Nb2CuSi2 (niobium copper silicide) in C2/m by r²SCAN -> compression modulus 197 GPa
Sc3P2S in Immm by r²SCAN -> compression modulus 104 GPa
Y4Ni2C5 in Pmm2 by r²SCAN -> compression modulus 139 GPa
layered LiMoO2 in R-3m by GGA-PBEsol -> compression modulus 180 GPa
Hf3NbO in Pm-3m by r²SCAN+rVV10 -> compression modulus 166 GPa
Ag2Nb4O11 in Cc by r²SCAN -> compression modulus 146 GPa
Y2Nb2C3 (yttrium niobium carbide) in C2/m by r²SCAN -> compression modulus 152 GPa
SrCo2(AsO4)2 in I41cd by r²SCAN+U -> compression modulus 99 GPa
MgCl2·H2O in Pnma by r²SCAN+rVV10 -> compression modulus 28 GPa
PbPo in Fm-3m by r²SCAN -> compression modulus 39 GPa
X2-Sc2SiO5 in C2/c by r²SCAN -> compression modulus 134 GPa
Li24Nb7TcO32 in Cm by r²SCAN -> compression modulus 104 GPa
Nb5Se4 (niobium selenide) in I4/m by r²SCAN -> compression modulus 122 GPa
Zr3V3C (zirconium vanadium carbide) in Fd-3m by r²SCAN -> compression modulus 109 GPa
intermetallic Y2CoAl8 in P4/mmm by r²SCAN -> compression modulus 93 GPa
Ca3Ni14Si in Cmmm by r²SCAN -> compression modulus 142 GPa
YScS2 in R-3m by r²SCAN -> compression modulus 102 GPa
Sc2GeO2 in I4/mmm by r²SCAN -> compression modulus 83 GPa
intermetallic CaRhBi in Pnma by GGA-PBEsol -> compression modulus 80 GPa
Ti6Ge5 (titanium germanide) in Ibam by GGA-PBEsol -> compression modulus 142 GPa
RbBi4Se7 (rubidium bismuth selenide) in C2/m by r²SCAN -> compression modulus 20 GPa
Mg3HgTe4 in P-43m by r²SCAN -> compression modulus 38 GPa
Sr2FeO4 (strontium iron oxide) in I4/mmm by r²SCAN+U -> compression modulus 126 GPa
perovskite LuGaO3 in Pnma by r²SCAN -> compression modulus 208 GPa
rock salt PrBi by r²SCAN+rVV10 -> compression modulus 56 GPa
delta′-NbN in P63/mmc by GGA-PBEsol -> compression modulus 343 GPa [experiment: NbN (hexagonal epsilon-NbN, P63/mmc): bulk modulus = 373.3 GPa (ceramic, 300 K, ultrasonic interferometry)]
Zr3Te2S4 in P3m1 by r²SCAN+rVV10 -> compression modulus 33 GPa
Cs2SiS3 in C2/m by r²SCAN -> compression modulus 16 GPa
Rb2MnTe2 (rubidium manganese telluride) in Ibam by r²SCAN -> compression modulus 17 GPa
ScZrN2 in P4/mmm by r²SCAN -> compression modulus 242 GPa
PbLa4Se3 (lead lanthanum selenide) in I4/mmm by r²SCAN+rVV10 -> compression modulus 66 GPa
Hf3BN2 in Cmcm by r²SCAN -> compression modulus 250 GPa